Computed values

ordered K0.5Na0.5Sn0.5Si1.5As3 in C2/c; DFT (r2SCAN); bulk modulus 31 GPa
vanadium antimonate in I41/a; DD-r²SCANH with spin-orbit coupling; calculated band gap 2.0 eV
BaMg2Ga2N4 in Cm; hybrid DFT (HSE06); electronic permittivity 5.47; lowest optical vibration at Γ 88 cm⁻¹; highest vibration at Γ, with the longitudinal shift 714 cm⁻¹
Li6Y2Mg11 in R-3m; DFT (r2SCAN); calculated band gap 0.0 eV
MgBe2S3 in Cmc21; r²SCAN+rVV10; shear modulus 43 GPa; Young's modulus 110 GPa
Rb4Re2O9 in C2, NSP calculation; r²SCAN0; calculated band gap 5.1 eV
Hf2NbHgB4 in R-3m, (0001) surface; DFT (r2SCAN); surface energy 1.7 J/m²
ZnPt3O4 in P2/m; phonons alone in r²SCAN, at 300 K; mean free path of electrons at 300 K in r2SCAN 27.1 nm
Li3SnGe2 in Cmcm; r²SCAN+rVV10; formation energy -0.2 eV per atom
ScSnSbO6 in Cmmm; DFT (r2SCAN); bulk modulus 195 GPa
LaV2B6 in Immm; DFT (r2SCAN); resistivity at 300 K of a square wire 8 nm wide in r2SCAN 27.0 μΩ cm
LiIn4Se5 in I4/m; DFT (r2SCAN); logarithmic mean energy of the phonons that couple in r2SCAN 10.5 meV; London penetration depth without defects in r2SCAN 61 nm; coherence length without defects in r2SCAN 111 nm; spread of the superconducting gap over the Fermi surface in r2SCAN 20 %; product of λ and the phonons' mean square energy in r2SCAN 114 meV²
α-bismuth niobate; DFT (r2SCAN); bulk modulus 88 GPa
CaGa2 in P6/mmm; DFT-PBEsol; volume 21 Å³ per atom
AlTiCl6 in P-31m, temperature: 300, grain: 20; Boltzmann equation in r²SCAN+U+rVV10; mean width of the phonons, as a share of their frequency, at 300 K by the Boltzmann equation in r2SCAN+U 5.08 %; share of the lattice thermal conductivity that is tunnelling between modes at 300 K by the Boltzmann equation in r2SCAN+U 3.89 %
Ca2LaTi3N6 in Pmmn; DFT (r2SCAN); formation energy -1.7 eV per atom
Cu4Zn3Ga in Im-3m; r²SCAN, from the Fermi surface; mean plasma frequency 8.49 eV
Ca4SnTe5 in I4/mmm; r²SCAN+rVV10; density 4.75 g/cm³; energy above competing phases 9 meV/atom; cohesive energy 4.07 eV/atom
nickel tellurite in Pnma, temperature: 300; Boltzmann equation in PET-OMat, on a structure that the potential relaxed and DFT didn't; mean lattice thermal conductivity at 300 K by the Boltzmann equation in a learned potential 3.47 W/(m K); lattice thermal conductivity in its best direction at 300 K by the Boltzmann equation in a learned potential 3.70 W/(m K); lattice thermal conductivity in its worst direction at 300 K by the Boltzmann equation in a learned potential 3.14 W/(m K); ratio of the best direction's lattice thermal conductivity to the worst's at 300 K by the Boltzmann equation in a learned potential 1.18; mean lattice thermal conductivity with one isotope of each element at 300 K by the Boltzmann equation in a learned potential 3.50 W/(m K); mean width of the phonons, as a share of their frequency, at 300 K by the Boltzmann equation in a learned potential 2.97 %
sodium antimonite in C2/c; DFT (r2SCAN); formation energy -1.6 eV per atom
CaDyNi3P3O in P4/nmm; DFT (r2SCAN); density 6.26 g/cm³; energy above competing phases 17 meV/atom; states at Fermi level 0.41 per eV per atom
Hf2ZrGeO8 in I-42m; HSEsol; calculated band gap 6.1 eV
MnAlF5 in Cmcm; r²SCAN+U; net magnetic moment 0.0 μB per atom
Rb2NaIn3Te6 in Fmmm; r²SCAN+rVV10 with the gap of HSE06, with independent particles; film's extinction coefficient k at 248 nm 1.56; film's refractive index n at 248 nm 2.83
Ag4Co4Au3Ir3O14 in R3, temperature: 300, grain: 50; Boltzmann equation in PET-MAD, on a structure that the potential relaxed and DFT didn't; share of the heat-carrying phonons' scattering that is by four-phonon collisions at 300 K by the Boltzmann equation in a learned potential 12.2 %; free path beyond which half of the heat is carried at 300 K by the Boltzmann equation in a learned potential 63.4 nm; lattice thermal conductivity along a at 300 K by the Boltzmann equation in a learned potential 11.45 W/(m K); lattice thermal conductivity along b at 300 K by the Boltzmann equation in a learned potential 11.45 W/(m K); lattice thermal conductivity along c at 300 K by the Boltzmann equation in a learned potential 13.52 W/(m K); mean lattice thermal conductivity in grains of 50 nm at 300 K by the Boltzmann equation in a learned potential 5.38 W/(m K)
TaSe5 in Cmcm; r²SCAN+rVV10, with independent particles; film's extinction coefficient k at 365 nm 1.15; film's refractive index n at 365 nm 2.78
germanium ditelluride in I-42d; Boltzmann transport with scattering in proportion to the density of states (r²SCAN's bands fitted to HSE06's, with spin-orbit coupling); Seebeck coefficient with 10²¹ electrons per cm³ at 600 K, with scattering in proportion to the density of states 10 μV/K; Seebeck coefficient with 10²¹ holes per cm³ at 600 K, with scattering in proportion to the density of states 8 μV/K
double perovskite Ca2FeWO6; Boltzmann equation in r²SCAN+U (remark: without scattering by spins); ratio of the best direction's lattice thermal conductivity to the worst's at 300 K by the Boltzmann equation in r2SCAN+U 1.27; lattice thermal conductivity in its worst direction at 300 K by the Boltzmann equation in r2SCAN+U 3.83 W/(m K); mean lattice thermal conductivity in r2SCAN+U at 300 K 4.20 W/(m K)
beta-indium monoselenide; r²SCAN+rVV10; net magnetic moment 0.0 μB per atom
Lu3Ga2Al3O12 garnet, (110) face; DFT (r2SCAN); surface energy 2.1 J/m²
LiAuGa2Te4 in I-42m; r²SCAN+rVV10; volume 29 Å³ per atom
PdHg in P63/mmc; PBEsol, at 300 K with vibrations; volume at 300 K with vibrations by PBEsol 17.73 Å³ per atom [measured: PdHg (P4/mmm): volume 16.91 Å³/atom (diffraction)]